Computed values

formula & symmetry & system & theory & remark & volume [Å³/atom] & observed \\
\hline
AgPS & Pnma & - & SG4 & - & 20 & - \\
GaIn4P2Sb3 & R3m & (0001) in-plane biaxial strain of +1% & r2SCAN & - & 30 & - \\
ZnCoMn2 & P4mm & (100) in-plane biaxial strain of +1.5% & HSE06 & - & 16 & - \\
baddeleyite-type TiO2 & P21/c & - & LAK & - & 10 & volume 8.68 Å³/atom (diffraction) \\
In2Cu4TiZr & P4/mmm & - & HSE06 & - & 16 & - \\
palladium monogermanide & P2_13 & - & r2SCAN & - & 16 & PdGe (Pnma): volume 15.75 Å³/atom (diffraction) \\
ordered In0.5Ga0.5N & R3m & under 16 GPa & r2SCAN & - & 12 & - \\
δ-Ni3Nb & - & - & HSE06 & - & 12 & volume 12.32 Å³/atom (diffraction) \\
AuNb3 & Pm-3n & - & PBEsol & - & 17 & volume 17.73 Å³/atom (diffraction) \\
MgHg3Te4 & P-43m & - & r2SCAN & - & 35 & - \\
Al4BNSb4 & R3m & - & HSE06 & - & 23 & - \\
CrFeCoSi & F-43m & - & r2SCAN & doubtful & 11 & - \\